Computed values

## Ta₆MoW₄Co (space group Imm2)
HSE12 results
volume: 16.3 A^3/atom

## In2PBi (space group I-42d)
DFT (PBEsol) results
volume: 30.9 A^3/atom

## CdBr₂ (space group C2/m)
r2SCAN+D3(BJ) results
volume: 29.0 A^3/atom

## YNi₆Ge₆ (space group P6/mmm)
DFT (PBEsol) results
volume: 13.5 A^3/atom

## Co2Pd6Ni (space group Fmmm)
DFT (PBEsol) results
volume: 13.3 A^3/atom

## Cd₂SnSe₄ (space group Fmm2)
HSE06 hybrid DFT results
volume: 30.4 A^3/atom

## CsKPdH₂ (space group I4mm)
DFT (PBEsol) results
volume: 23.3 A^3/atom

## LaBiO₂Te (space group I4mm)
HSE06 hybrid DFT results
volume: 21.1 A^3/atom

## Ca₂PbO₄ (space group Fmmm)
DFT (PBEsol) results
remark: doubtful: it relaxed to a cell whose proportions differ from the given one's by over 8%
volume: 15.0 A^3/atom
observed: Ca2PbO4 (Pbam): volume = 13.73 Å³/atom (diffraction)

## Co2Ge3Sn (space group Aem2)
r2SCAN meta-GGA results
volume: 15.3 A^3/atom

## LaAgGa₂Al (space group I-4m2)
r2SCAN meta-GGA results
volume: 20.4 A^3/atom

## Ti4Au4Al3In (space group Imm2)
SG4 results
volume: 16.5 A^3/atom